Calculated properties

LiCaZnAlO4 [I-4]
functional: DFT-HSE06
V/N: 11.4 A^3/atom

Re2Mn4Fe8Si4Bi5 [Cmmm]
functional: DFT-r2SCAN
V/N: 16.4 A^3/atom

NH4AgZn2F6 [Pmn2_1]
functional: DFT-r2SCAN
V/N: 9.4 A^3/atom

Zr13Hg6N8 [P-3m1]
functional: DFT-PBEsol
V/N: 15.9 A^3/atom

Cu2Ir13O30 [Pm]
functional: DFT-r2SCAN
V/N: 11.0 A^3/atom

Mn3Fe3As2S [P-62m]
functional: DFT-r2SCAN
V/N: 14.0 A^3/atom

BaLu2O4 [Cmcm]
functional: DFT-HSE06
V/N: 15.1 A^3/atom

CaCdIn4Se4S4 [F-43m]
functional: r2SCAN+rVV10
V/N: 25.6 A^3/atom

Sc3ZrN [P6_3/mmc]
functional: DFT-r2SCAN
V/N: 19.1 A^3/atom

CsV4O10 [C2/m]
functional: DFT-r2SCAN
V/N: 14.3 A^3/atom

Ti2MnCu2Zn2 [I4/mmm]
functional: DFT-r2SCAN
V/N: 13.4 A^3/atom

LaCo7Hg2 [R3m]
functional: DFT-r2SCAN
V/N: 15.3 A^3/atom

Sc7O3N4 [R-3m]
functional: DFT-r2SCAN
V/N: 11.2 A^3/atom

Sr16Zr7PoO32 [P-1]
functional: r2SCAN0
V/N: 15.4 A^3/atom

La2PbBi [Pmmn]
functional: r2SCAN+rVV10
V/N: 34.9 A^3/atom

Ca2CuAsTe [P63/mmc]
functional: r2SCAN+rVV10
V/N: 24.1 A^3/atom

Pt4Zn11Al [P-42m]
functional: DFT-r2SCAN
V/N: 14.0 A^3/atom

HgIn2GaSnP5 [P2_1]
functional: r2SCAN+rVV10
V/N: 24.1 A^3/atom

PbO [P4/nmm]
functional: DFT-r2SCAN
V/N: 21.2 A^3/atom
expt.: volume 19.64 Å³/atom (2 K, diffraction)

Fe5Sb2Te2 [P4_2/m]
functional: DFT-r2SCAN
V/N: 19.5 A^3/atom

LuHf2ZrN5 [Cmcm]
functional: DFT-r2SCAN
V/N: 12.4 A^3/atom

InNb2CS2 [R-3m]
functional: DFT-r2SCAN
V/N: 17.9 A^3/atom

CsMgAs [P4/nmm]
functional: DFT-r2SCAN
V/N: 31.1 A^3/atom

half-Heusler ScRhTe
functional: DFT-r2SCAN
V/N: 20.6 A^3/atom

PbSm2ZrO7 [P4_122]
functional: DFT-r2SCAN
V/N: 14.0 A^3/atom

BaIr2 [P4132]
functional: DFT-r2SCAN
V/N: 25.6 A^3/atom

KGaGe4Se10 [I-4]
functional: r2SCAN+rVV10
V/N: 35.0 A^3/atom

Y4CuZn3 [Im-3m]
functional: DFT-r2SCAN
V/N: 22.2 A^3/atom

Y4N2Te3 [Pnnm]
functional: r2SCANh
V/N: 25.9 A^3/atom

Rb3Al3TiO8 [Pnma]
functional: r2SCAN+rVV10
V/N: 16.6 A^3/atom

La2ThScNi4 [Pm]
functional: DFT-r2SCAN
V/N: 20.6 A^3/atom

YAg [Pm-3m]
functional: DFT-r2SCAN
V/N: 23.8 A^3/atom
expt.: volume 23.52 Å³/atom (diffraction)